Computed values

Compound & Symmetry & System & Method & Remark & Result & experimental value \\
\hline
Rb2SiGeH6 & Pm & - & DFT (r2SCAN) & - & lowest optical phonon at the zone centre (negative if imaginary) 51.21 cm⁻¹; mean electronic relative permittivity 3.317; long-wavelength refractive index (mean over directions) 1.821 & - \\
Sn$_{4}$Ca$_{2}$SeS$_{5}$ & Cmmm & - & DFT (PBEsol) & doubtful: the cell and its end members may not have kept one structure & energy of mixing from CaSn2S3 and CaSn2Se3 in the I4/mmm structure 12.27 meV/atom & - \\
Al$_{2}$CuLiSe$_{4}$ & I-42m & - & DFT (PBEsol) & - & bulk modulus 56 GPa & - \\
InTlThF$_{6}$ & P-6 & +3% biaxial strain in the (0001) plane & hybrid DFT (HSE06) & - & calculated band gap 3.5 eV & - \\
Mn$_{2}$SrC$_{2}$ & I4/mmm & - & optB88-vdW & doubtful: it relaxed to a cell whose proportions differ from the given one's by over 8% & magnetic moment 0.4 μB/atom & - \\
GeCO$_{2}$Cl & C2/m & - & DFT (r2SCAN) & - & volume 18 Å³/atom & - \\
HfGe$_{3}$O$_{8}$ & P2/m & - & r2SCAN+D3(BJ) & - & formation energy -2.3 eV/atom & - \\
Hf3Pd & P4/mmm & - & optPBE-vdW & - & formation energy -0.4 eV/atom & - \\
Ga3Al4N7 & R3m & - & DFT (PBEsol) & - & hole mass (harmonic mean over directions) 0.659 m_e; shear modulus (Hill average) 112.3 GPa; Young's modulus (Hill average) 282.9 GPa; elastic constant C11 382.8 GPa; elastic constant C12 119.5 GPa & - \\
BaAg2SnS4 & I222 & -3.6% uniaxial strain along [010] & MACE-MPA-0 (machine-learned potential) & without LO-TO splitting & highest zone-center phonon 325 cm-1 & - \\
Hf4AsGaN2 & P-6m2 & - & OFR2 & doubtful: it includes the strain energy of another functional's geometry & formation energy -1.3 eV/atom & - \\
CuCNS & P63mc & +1.8% shear strain between [0001] and [1-100] & DFT (r2SCAN) & without LO-TO splitting & highest zone-center phonon 2207 cm-1 & unstrained CuCNS (3-layer polytype, R3m): highest zone-centre phonon 2173 cm⁻¹ (powder, Raman) \\
BaSnO3 & C2/m & on the lattice of PbSnO3 & r2SCAN+rVV10 & - & mean distance to the nearest neighbour 2.103 Å; mean distance from the Ba site to its 3 nearest neighbours 2.480 Å & - \\
Cu$_{5}$Co & Cmmm & - & hybrid DFT (HSE06) & - & volume 12 Å³/atom & - \\
RhPdCaGe$_{2}$ & I-4m2 & - & LAK & - & density of states within about 0.2 eV of the Fermi level 0.542 states/eV per atom & - \\
Ta$_{3}$MgC & Pm-3m & - & TM & - & density of states within about 0.2 eV of the Fermi level 1.014 states/eV per atom & - \\
CsNCO & R3m & - & DFT (PBEsol) & - & elastic constant C33 26.59 GPa; elastic constant C44 2.18 GPa; Poisson's ratio (Hill average) 0.398; longitudinal speed of sound in a polycrystal 2.550 km/s; transverse speed of sound in a polycrystal 1.050 km/s; elastic Debye temperature 118.9 K & - \\
CaZnCu & P4/nmm & - & TM & - & density of states within about 0.2 eV of the Fermi level 0.496 states/eV per atom & - \\
Al2GeS & I-42d & -1.5% biaxial strain in the (110) plane & AM05 & - & calculated band gap 1.1 eV & - \\
La$_{2}$NCl & R-3m & on the lattice of La2CCl & HSE03+SOC & - & density of states within about 0.2 eV of the Fermi level 0.309 states/eV per atom; mean Fermi velocity 3.800 10⁵ m/s & - \\
Cd7S3Te4 & Imm2 & - & HISS & - & calculated band gap 1.3 eV & - \\
Cs2AuBr & R-3m & on the lattice of Cs2AuCl & DFT (PBEsol) & - & calculated band gap 2.8 eV & - \\
PtIn2 & Fm-3m & - & SOGGA & - & density of states within about 0.2 eV of the Fermi level 0.372 states/eV per atom; mean Fermi velocity 11.55 10⁵ m/s & - \\
Ga$_{2}$BNSb$_{2}$ & Imm2 & - & PET-MAD-S 1.6 (machine-learned potential) & without LO-TO splitting & highest zone-center phonon 861 cm-1 & - \\
BaSb$_{2}$B$_{2}$O$_{7}$ & R32 & - & DFT (PBEsol) & - & hole mass (harmonic mean over directions) 1.053 m_e; shear modulus (Hill average) 25.31 GPa; Young's modulus (Hill average) 68.84 GPa; elastic constant C11 158.5 GPa; elastic constant C12 81.76 GPa & - \\
BaAgAl3 & I4mm & - & PET-OMAD-S (machine-learned potential) & without LO-TO splitting & highest zone-center phonon 269 cm-1 & - \\
Cu2CdSiSTe3 & Cm & - & DD-RSH-CAM & - & calculated band gap 1.5 eV & - \\
CdZn2OTe2 & Imm2 & - & SevenNet-l3i5 (machine-learned potential) & doubtful: it relaxed to a cell whose proportions differ from the given one's by over 8% & volume 24 Å³/atom & - \\
InAg2Sb & R-3m & - & DFT (r2SCAN) & - & lowest optical phonon at the zone centre (negative if imaginary) 46.46 cm⁻¹ & - \\
In$_{4}$GaAsN$_{4}$ & Cm & - & PET-OMat-S (machine-learned potential) & - & longitudinal speed of sound in a polycrystal 5.081 km/s; transverse speed of sound in a polycrystal 2.729 km/s; elastic Debye temperature 351.7 K & - \\
Rb3Sc3Te4Se2 & C2/m & - & DFT (LDA) & doubtful: it includes the strain energy of another functional's geometry & energy of mixing from RbScTe2 and RbScSe2 in the R-3m structure 13.70 meV/atom & - \\
InCuPdHf & F-43m & - & hybrid DFT (HSE06) & - & density of states within about 0.2 eV of the Fermi level 0.256 states/eV per atom; mean Fermi velocity 6.832 10⁵ m/s & - \\